RhTi₃Hf₂ (space group R3̄m)
functional: PBEsol
cell length a: 5.480 angstrom
c lattice constant: 12.06 angstrom

AlMn₂B₂ MAB phase, W substitutional on Mn (WMn), substitution level 1/10
functional: PBEsol
cell length a: 2.889 angstrom
b lattice parameter: 11.06 angstrom
c lattice constant: 2.853 angstrom
average nearest-neighbor distance at the 6-coordinate dopant site: 2.222 angstrom
relative change in volume per atom: 3.255 %

Zn₁₀YCa (space group Pmmm)
functional: r2SCAN
cell length a: 4.154 angstrom
b lattice parameter: 5.293 angstrom
c lattice constant: 9.199 angstrom

TiSSe, sheet
functional: PBEsol
cell length a: 3.415 angstrom
height difference Δz between the highest and lowest atoms: 2.963 angstrom

ordered Hf₀.₅Ti₀.₅Ga (space group P4/mmm)
functional: r2SCAN
cell length a: 4.088 angstrom
c lattice constant: 4.020 angstrom

spinel Ga₂ZnO₄, P substitutional on O (PO), substitution level 1/16
functional: r2SCAN
cell length a: 8.465 angstrom
average nearest-neighbor distance at the 4-coordinate dopant site: 2.278 angstrom
relative change in volume per atom: 5.004 %

Th₂NAsO (space group P3m1), C substitutional on N (CN), substitution level 1/6
functional: HSE06
cell length a: 4.059 angstrom
c lattice constant: 6.952 angstrom
average nearest-neighbor distance at the 4-coordinate dopant site: 2.469 angstrom
relative change in volume per atom: 0.568 %

Mo₃Zn₂O₈ (space group P6₃mc)
functional: PBEsol
remark: doubtful: this method may have relaxed the cell to another structure than the given one
cell length a: 5.736 angstrom
c lattice constant: 10.41 angstrom
measured: a = 5.776 Å (synchrotron powder diffraction)

CuAlTe2 (space group I-42d), Cd substituting for Cu, 1 in 8
functional: r2SCAN
cell length a: 6.109 angstrom
c lattice constant: 12.07 angstrom
average nearest-neighbor distance at the 4-coordinate dopant site: 2.825 angstrom
relative change in volume per atom: 2.795 %

Au₅PdCa₆ (space group C2/m), Zr substitutional on Ca (ZrCa) (next to 6 Au and 2 Pd), substitution level 1/18
functional: r2SCAN
cell length a: 5.062 angstrom
b lattice parameter: 15.20 angstrom
c lattice constant: 7.175 angstrom
average nearest-neighbor distance at the 8-coordinate dopant site: 2.853 angstrom
relative change in volume per atom: -0.533 %

InSc₃Y₂N₆ (space group Pm), Hf substitutional on Sc (HfSc) (site 1 of 3), substitution level 1/6
functional: r2SCAN
cell length a: 4.686 angstrom
b lattice parameter: 4.689 angstrom
c lattice constant: 7.337 angstrom
average nearest-neighbor distance at the 6-coordinate dopant site: 2.274 angstrom
relative change in volume per atom: -0.148 %

Sb4SeTe5 (space group R3m), Ge substituting for Sb (site 2 of 4), 1 in 16
functional: r2SCAN+D3(BJ)
cell length a: 4.208 angstrom
c lattice constant: 60.95 angstrom
average nearest-neighbor distance at the 6-coordinate dopant site: 2.947 angstrom
relative change in volume per atom: -1.703 %

Cu₃NiPt (space group C2)
functional: r2SCAN
cell length a: 4.413 angstrom
b lattice parameter: 12.95 angstrom
c lattice constant: 2.653 angstrom

Ga₃Sc₅ (space group C2/m), In substitutional on Ga (InGa) (site 2 of 2), substitution level 1/12
functional: PBEsol
cell length a: 8.034 angstrom
b lattice parameter: 13.91 angstrom
c lattice constant: 5.868 angstrom
average nearest-neighbor distance at the 9-coordinate dopant site: 3.006 angstrom
relative change in volume per atom: 1.103 %

Pt₂SnHfSe₈ (space group P1̄)
functional: r2SCAN+rVV10
cell length a: 3.743 angstrom
b lattice parameter: 6.566 angstrom
c lattice constant: 12.05 angstrom

In2S2Te (space group I41md), P substituting for S, 1 in 12
functional: r2SCAN
cell length a: 7.612 angstrom
c lattice constant: 11.17 angstrom
average nearest-neighbor distance at the 3-coordinate dopant site: 2.528 angstrom
relative change in volume per atom: 0.418 %

Zr3O (space group R-3c)
functional: r2SCAN
cell length a: 5.658 angstrom
c lattice constant: 15.58 angstrom
measured: a = 5.63, c = 15.592 Å (diffraction)

Ga₂Ir₃La₃ (space group Cmcm)
functional: r2SCAN
cell length a: 4.153 angstrom
b lattice parameter: 11.99 angstrom
c lattice constant: 14.32 angstrom
crystallographic density Dx: 10.56 g/cm³
average nearest-neighbor distance: 2.727 angstrom
minimum distance between any two atoms: 2.554 angstrom

V₂Ca₃O₈ (space group C2/m), Co substitutional on vanadium (Co_V), substitution level 1/8
functional: HSE06
cell length a: 9.979 angstrom
b lattice parameter: 5.516 angstrom
c lattice constant: 6.758 angstrom
average nearest-neighbor distance at the 4-coordinate dopant site: 1.706 angstrom
relative change in volume per atom: 0.084 %

Ca2LaNbO6 (space group R3), Ta substituting for Nb, 1 in 4
functional: r2SCAN
cell length a: 5.771 angstrom
c lattice constant: 14.97 angstrom
average nearest-neighbor distance at the 6-coordinate dopant site: 2.013 angstrom
relative change in volume per atom: 0.004 %

AuRh₃Y₂ (space group R3̄m), In substitutional on Au (InAu), substitution level 1/4
functional: r2SCAN
cell length a: 5.450 angstrom
c lattice constant: 12.91 angstrom
average nearest-neighbor distance at the 6-coordinate dopant site: 2.658 angstrom
relative change in volume per atom: 1.099 %

Ti₅Ge₃O (space group P6₃/mcm), vanadium substitutional on Ti (8-fold site), substitution level 1/20
functional: r2SCAN
cell length a: 7.486 angstrom
c lattice constant: 5.192 angstrom
average nearest-neighbor distance at the 8-coordinate dopant site: 2.583 angstrom
relative change in volume per atom: -0.702 %

ordered In₀.₅Al₀.₅P (space group Pm), Pb substitutional on In (PbIn) (site 3 of 3), substitution level 1/6
functional: r2SCAN
cell length a: 7.052 angstrom
b lattice parameter: 4.026 angstrom
c lattice constant: 9.848 angstrom
average nearest-neighbor distance at the 4-coordinate dopant site: 2.680 angstrom
relative change in volume per atom: 1.524 %

hexagonal GaYO₃ (space group P6₃cm)
functional: r2SCAN
cell length a: 6.052 angstrom
c lattice constant: 11.62 angstrom
measured: a = 6.065, c = 11.615 Å (high-temperature hexagonal, LuMnO3 type, quenched from 1950 C)